First-principles data

## LiBiF4 [I4_1/a]
r2SCAN+rVV10 results
stabilisation energy of the self-trapped hole relative to the delocalised hole: 1.06 eV
hole polaron level depth (ε_pol − E_VBM): 2.60 eV
hole polaron hopping barrier: 0.34 eV

## Ac2OsSiAs (001) [P4/nmm]
r²SCAN results
surface energy σ: 0.41 J/m^2

## SnSe, doped with 10^16 cm⁻³ Na, grown at 540 °C with anion share 1
VASP (PBEsol) results
log₁₀(p/cm⁻³): 20.19
log₁₀(compensating charge density/cm⁻³): 14.01

## La3C2O2 [I4/mmm]
r2SCAN+rVV10 results
mass per unit volume: 6.39 g/cm3
formation energy with respect to competing phases: 22 meV per atom
cohesive energy (E_coh): 6.76 eV per atom
DOS(EF): 0.21 per eV per atom

## germanium containing 10^20.2 gallium atoms per cm³ and grown at 650 °C
HSE (25% exact exchange in Si, 33% in Ge) defect energies with mass action results
remark: an upper limit
log₁₀(compensating charge density/cm⁻³): 12

## Sm9S8F11 [Imm2]
r²SCAN results
remark: 4f moments left out
total magnetic moment per atom: 0.00 Bohr magnetons per atom

## GaP grown in a hydrogen ambient (10^−1 bar, 1000 °C, anion share 0.75) with Zn at a doping level of 10^17.1 cm⁻³ and given a post-growth anneal at 475 °C
VASP (PBEsol with hybrid band edges) results
log₁₀(p/cm⁻³): 17.06
acceptor level measured from the valence-band edge: 0.0451 eV
log₁₀(compensating charge density/cm⁻³): 15.46
dopant supersaturation: -1.14 eV

## TlTeF5 [P2_1/m]
DD-r2SCANH with spin-orbit coupling results
Eg^dir − Eg (DD-r2SCANH): 0.22 eV

## Ca3H2S2 [R-3m]
r²SCAN results
heat of formation: -1.67 eV per atom

## PaIr3B2 [P6/mmm]
GGA-PBEsol results
average volume per atom: 13.3 Å3/atom

## CsLiY2O4 [R3m]
r²SCAN results
average volume per atom: 15.6 Å3/atom

## ScPtIn [P-62m]
r²SCAN results
mass per unit volume: 10.12 g/cm3
formation energy with respect to competing phases: -31 meV per atom
cohesive energy (E_coh): 5.06 eV per atom
DOS(EF): 0.75 per eV per atom

## RhSiP [Pmn2_1]
r²SCAN results
total magnetic moment per atom: 0.00 Bohr magnetons per atom

## BaGaSnF7 [P-1]
r²SCAN results
total magnetic moment per atom: 0.00 Bohr magnetons per atom

## Li2Be3SiN4 [P-3m1], vacant nitrogen site
the study of a defect in DD-RSH-CAM (on r2SCAN's structures) results
EC − ED of the anion vacancy (DD-RSH-CAM): 1.03 eV
defect acceptor ionization energy EA − EV from DD-RSH-CAM: 4.86 eV
deepest defect level from the nearest band edge (DD-RSH-CAM): 1.81 eV

## La2SbP [R-3m]
r2SCAN+rVV10 results
mass per unit volume: 5.76 g/cm3
formation energy with respect to competing phases: 30 meV per atom
cohesive energy (E_coh): 5.34 eV per atom
DOS(EF): 0.08 per eV per atom

## polar HfO2 with a vacant four-coordinated site next to tin and niobium at a relative chemical potential Δμ(O) of −3 eV
Our DFT code (r2SCAN, Freysoldt) results
trap depth Et for the first electron: 2.87 eV
photoionization energy of the first trapped electron: 4.17 eV
effective electron correlation energy U: -0.337 eV
BE: -0.192 eV

## sulvanite-type Cu3TaS4 [P-43m]
DD-r2SCANH with spin-orbit coupling results
computed band-gap energy: 3.15 eV
lab value: band gap 2.75 eV (powder, optical measurement)

## TbRhP [P-6m2]
r²SCAN results
remark: 4f moments left out
total magnetic moment per atom: 0.00 Bohr magnetons per atom

## Ho2Ni2In [Cmmm]
r²SCAN results
average volume per atom: 19.9 Å3/atom

## C16 Zr2Ni (101), no spin
r²SCAN results
vacuum work function: 3.51 eV

## LaTh2 [P6/mmm]
GGA-PBE results
heat of formation: 0.17 eV per atom

## MoAs [P-6m2]
r²SCAN results
heat of formation: -0.27 eV per atom

## SmPd4In3 [Im-3m]
r²SCAN results
remark: 4f moments left out
total magnetic moment per atom: 0.00 Bohr magnetons per atom